Simulation summary

LaNbO4 in I41/a, +1.5% uniaxial strain along [001]
functional: GW (G₀W₀@HSE06)
calculated band gap: 6.6 eV
experimental value: LaNbO4 (C2/c): optical gap 4.35 eV (from a fit that allows for excitons, at an unstated temperature, by diffuse reflectance, on a powder)

CdI2-type silicon disulfide
functional: HSE06+D3(BJ)
calculated band gap: 2.2 eV